Calculated properties

Crystal, Space group, Case, Functional, Remark, Result, experimental value
rutile SnO2, P42/mnm, -1.5% biaxial strain in the (001) plane, AM05, -, volume 11.9 Å³ per atom, unstrained SnO2 (P42/mnm): volume = 11.92 Å³/atom (diffraction)
ZrSiC2, P3m1, -4.5% biaxial strain in the (0001) plane, r2SCAN, -, strain normal to the (0001) plane 3.937 %, -
YB2C2, P4/mbm, -, PET-OMAD-S (machine-learned potential), -, shear modulus (Hill average) 132.8 GPa; Young's modulus (Hill average) 321.4 GPa; elastic constant C11 519.9 GPa; elastic constant C12 196.9 GPa; elastic constant C13 49.23 GPa; elastic constant C33 228.3 GPa, "shear modulus = 87 GPa (polycrystal), Young's modulus = 207 GPa (polycrystal)"
cubic SrF2, Fm-3m, -2.4% biaxial strain in the (001) plane, PBEsol, -, volume 15.5 Å³ per atom, unstrained SrF2 (Fm-3m): volume = 16.26 Å³/atom (diffraction)
ordered Mg0.75Zn0.25O, #123, -2.4% equibiaxial strain in (001), PBEsol, -, shear modulus (Hill average) 118.8 GPa; Young's modulus (Hill average) 293.6 GPa; elastic constant C11 393.1 GPa; elastic constant C12 109.8 GPa; elastic constant C13 110.1 GPa, -
Be2C, #225, "ε_[111] = +1.6%, uniaxial", PBEsol, -, longitudinal speed of sound in a polycrystal 14.34 km/s; transverse speed of sound in a polycrystal 9.691 km/s; elastic Debye temperature 1666 K, -
δ′-NbN, P63/mmc, +1% biaxial strain in the (0001) plane, PBEsol, -, "density of states within about 0.2 eV of the Fermi level 0.213 states/eV per atom; mean Fermi velocity 4.834 10⁵ m/s; Drude plasma energy (mean over directions) 3.577 eV; Drude plasma energy (in the basal plane) 3.331 eV; Drude plasma energy (along c) 4.024 eV; resistivity times mean free path, ρλ (mean over directions) 19.72 10⁻¹⁶ Ω m²", "NbN (Fm-3m): plasma energy = 9.15 eV (film, Drude-Lorentz fit to a published dielectric function), plasma energy = 10.6 eV (film, ellipsometry), plasma energy = 7.17 eV (film, 295 K, Drude-Lorentz fit to published optical spectra)"
hcp Mg, P63/mmc, +1% biaxial strain in the (0001) plane, PBEsol, -, lattice constant a 3.214 Å; lattice constant c 5.117 Å; density 1.764 g/cm³; mean distance to the nearest neighbour 3.160 Å; shortest distance from Mg to its first shell of neighbours 3.160 Å; longest distance from Mg to its first shell of neighbours 3.214 Å, "unstrained Mg (cph, P63/mmc): a = 3.21, c = 5.21 Å; unstrained Mg (hex, P63/mmc): density = 1.74 g/cm³"
nickeline (NiAs), P63/mmc, +1% biaxial strain in the (0001) plane, r2SCAN, -, volume 14.2 Å³ per atom, unstrained NiAs (P63/mmc): volume = 14.07 Å³/atom (diffraction)
L12 LaSn3, #221, -, PBEsol, -, density 7.733 g/cm³; mean distance to the nearest neighbour 3.350 Å; lattice constant a 4.737 Å; mean distance from Sn to its 12 nearest neighbours 3.350 Å, a = 4.782 Å (ordered Cu3Au type)
L11 PtCu, -, under an applied pressure of 5 GPa, r2SCAN, doubtful, density of states within about 0.2 eV of the Fermi level 0.383 states/eV per atom; Drude plasma energy (along c) 5.128 eV, -
GaBP2, #156, +3.6% equibiaxial strain in (0001), HSE06@PBE, -, calculated smallest direct gap 1.427 eV, -